We ran r2SCAN meta-GGA on HgCrTeO6 (P312) and found that its G is 34 GPa and its Young's modulus of elasticity is 93 GPa. When orthorhombic Cu1 Ho1 Pb1 Se3 (Pnma, orthorhombic) is calculated with r²SCAN+rVV10, the G is 27 GPa and the Young's modulus of elasticity is 71 GPa. We ran r²SCAN+D4 on AlGeTe (R-3m) and found that its G is 20 GPa and its Young's modulus of elasticity is 48 GPa. When orthorhombic O3 Sr1 Zr1 (Pnma, orthorhombic) is calculated with r²SCAN+rVV10, the G is 90 GPa and the Young's modulus of elasticity is 229 GPa. As measured, it has a Young's modulus of 170 GPa (perovskite). We ran r2SCAN meta-GGA on rhombohedral Al1 As1 Ga1 P1 (R3m, rhombohedral) and found that its G is 50 GPa and its Young's modulus of elasticity is 124 GPa. We ran r²SCAN+rVV10 on tetragonal Ag1 Cu1 Hg1 Sn1 Te4 (I4̄, tetragonal) and found that its G is 16 GPa and its Young's modulus of elasticity is 43 GPa. When AuVO4 (P-1) is calculated with r²SCAN+U, the G is 53 GPa and the Young's modulus of elasticity is 136 GPa. When triclinic O5 Sc2 V1 (P1, triclinic) is calculated with r2SCAN meta-GGA, the G is 78 GPa and the Young's modulus of elasticity is 204 GPa. When orthorhombic Al1 Ca2 Ge3 (Pnma, orthorhombic) is calculated with r2SCAN meta-GGA, the G is 36 GPa and the Young's modulus of elasticity is 89 GPa. When cristobalite-like GeSe₂ (I4̄2d, tetragonal) is calculated with r²SCAN+rVV10, the G is 14 GPa and the Young's modulus of elasticity is 35 GPa. Measurements on GeSe2 (amorphous) find a shear modulus of 11 GPa and a Young's modulus of 27.5 GPa. We ran r2SCAN meta-GGA on anatase (TiO₂) and found that its G is 62 GPa and its Young's modulus of elasticity is 168 GPa. In the lab, TiO2 (P42/mnm) shows a shear modulus of 111.6 GPa (Hill average of measured elastic constants). In the lab, TiO2 (phase not stated) shows a Young's modulus of 288 GPa (polycrystal, 298 K). We ran r2SCAN meta-GGA on Hf8C5 (R-3m) and found that its G is 116 GPa and its Young's modulus of elasticity is 287 GPa.